Computed values

Compound  Space group  System  Theory  Remark  Result  measured
V₂O₅ (divanadium pentoxide)  #43  neutral H in an interstitial position (Hᵢ), 28-atom cell  hybrid DFT (HSE06)  doubtful: it relaxed to a cell whose proportions differ from the given one's by over 8%  calculated widest gap near the Fermi level 2.306 eV; calculated gap between filled and empty levels 2.306 eV; net spin moment of the cell 1 μB; largest spin moment on one atom 0.772 μB  undoped V2O5 (Pmmn): band gap 2.2 eV (indirect)
MgPbSn4Se6  P2/m  neutral Se vacancy (site 3 of 4), 24-atom cell  r2SCANh  doubtful  calculated widest gap near the Fermi level 0.397 eV; calculated gap between filled and empty levels 0.397 eV  -
Ba₂GeO₄ (dibarium germanate)  #139  substitutional Y impurity at the Ba site (Y(Ba)), 1 in 10  AM05  -  calculated widest gap near the Fermi level 2.184 eV; calculated gap between filled and empty levels 0.000 eV  -
beta-trisilicon tetranitride  -  substitutional Pb impurity at the Si site (Pb(Si)), 16.7% Pb  B3PW91  -  calculated widest gap near the Fermi level 3.457 eV; calculated gap between filled and empty levels 3.457 eV  undoped Si3N4 (amorphous): band gap 5.0 eV (298 K)
RbBe₄As₃  #123  neutral As monovacancy (V(As)) (8-fold site), 64-atom cell  hybrid DFT (HSE06)  -  calculated widest gap near the Fermi level 0.962 eV; calculated gap between filled and empty levels 0.000 eV; net spin moment of the cell 1 μB; largest spin moment on one atom 0.036 μB  -
Ga₃Al₄P₂As₅  #119  -  hybrid DFT (HSE06)  -  calculated widest gap near the Fermi level 2.068 eV; calculated gap between filled and empty levels 2.068 eV  -
MgPb2SnSe4  P-1  neutral Se vacancy (next to 1 Mg, 3 Pb and 2 Sn), 32-atom cell  hybrid DFT (HSE06)  -  calculated widest gap near the Fermi level 0.739 eV; calculated gap between filled and empty levels 0.739 eV  -
InAl₅P₂Sb₄  #1  neutral O in an interstitial position (Oᵢ), 36-atom cell  PBEsol0  -  calculated widest gap near the Fermi level 1.894 eV; calculated gap between filled and empty levels 1.894 eV  -
Ga4PAs3  P3m1  neutral P-on-Ga antisite (site 6 of 8), 48-atom cell  hybrid DFT (HSE06)  -  calculated widest gap near the Fermi level 0.324 eV; calculated gap between filled and empty levels 0.324 eV; net spin moment of the cell 0.000 μB; largest spin moment on one atom 0.000 μB  Ga4PAs3 (alloy, F-43m): band gap 1.72 eV (film, photoluminescence)
LiHSe (lithium hydroselenide)  #9  -  MN15  -  calculated widest gap near the Fermi level 5.026 eV; calculated gap between filled and empty levels 5.026 eV  -
Mg₂FeTaO₆  #146  substitutional Cl impurity at the O site (Cl(O)) (site 1 of 2), 2.38% Cl  HISS  not the ground state; doubtful  calculated widest gap near the Fermi level 1.673 eV; calculated gap between filled and empty levels 1.673 eV  -
Li₂Ag₂TiS₄  #121  substitutional Sb impurity at the Ti site (Sb(Ti)), 1 in 4  RS-DDH  doubtful  calculated widest gap near the Fermi level 1.283 eV  -
ZrSe₃ (zirconium triselenide)  #11  substitutional Ni impurity at the Se site (Ni(Se)) (site 2 of 3), 1 in 24  r2SCAN+rVV10  -  calculated widest gap near the Fermi level 0.316 eV; calculated gap between filled and empty levels 0.316 eV  undoped ZrSe3 (ZrSe3 type, P21/m): optical gap 1.25 eV
RbCl₃  #166  -  DFT-PBEsol  -  calculated widest gap near the Fermi level 2.557 eV; calculated gap between filled and empty levels 2.557 eV  -
Sc₂S₂Se  #71  -  B1WC  -  calculated widest gap near the Fermi level 2.270 eV; calculated gap between filled and empty levels 2.270 eV  -
Mo2VReTe8  Imm2  -  hybrid DFT (HSE06)  -  calculated widest gap near the Fermi level 0.900 eV; calculated gap between filled and empty levels 0.900 eV  -
AgRhGeS₄  #74  substitutional P impurity at the S site (P(S)) (next to 1 Ag, 1 Ge and 2 Rh), 1 in 16  optB86b-vdW  -  calculated widest gap near the Fermi level 0.571 eV; calculated gap between filled and empty levels 0.000 eV  -
Ba3ZnN2O  P4/mmm  As substituting for N, 1 in 8  GW (G0W0 from r2SCAN)  -  calculated widest gap near the Fermi level 1.092 eV; calculated gap between filled and empty levels 1.092 eV  -
Sn₂InSbTe₅  #4  substitutional Cd impurity at the Sb site (Cd(Sb)), 1 in 4  rVV10  -  calculated widest gap near the Fermi level 0.703 eV; calculated gap between filled and empty levels 0.000 eV  -
LaTaN₂O  #42  -  hybrid DFT (HSE06)  -  calculated widest gap near the Fermi level 1.880 eV; calculated gap between filled and empty levels 1.880 eV  LaTaN2O (phase not stated): optical gap 2.0 eV (powder, diffuse reflectance onset)
AgBiSBr2  Cmcm  neutral Ag vacancy, 30-atom cell  B3LYP  doubtful: the k-mesh, or the interpolation on it, may be too coarse  calculated widest gap near the Fermi level 1.205 eV  -
BiNbO4  P-1  Pt substituting for Bi (7-fold site), 25% Pt  DFT-PBEsol  -  calculated widest gap near the Fermi level 1.927 eV; calculated gap between filled and empty levels 0.061 eV  undoped BiNbO4 (P-1): band gap 3.36 eV (powder, diffuse reflectance)
Al₂O₃ (aluminum(III) oxide)  #6  substitutional Cl impurity at the O site (Cl(O)) (site 8 of 9), 1 in 18  r2SCAN+D3(BJ)  -  calculated widest gap near the Fermi level 3.486 eV; calculated gap between filled and empty levels 1.043 eV  undoped Al2O3 (sapphire, R-3c): band gap 9.0 eV
Ag3PS4  Pmn21  -  PBEsol0  -  calculated widest gap near the Fermi level 2.785 eV; calculated gap between filled and empty levels 2.785 eV  band gap 2.43 eV (powder, diffuse reflectance)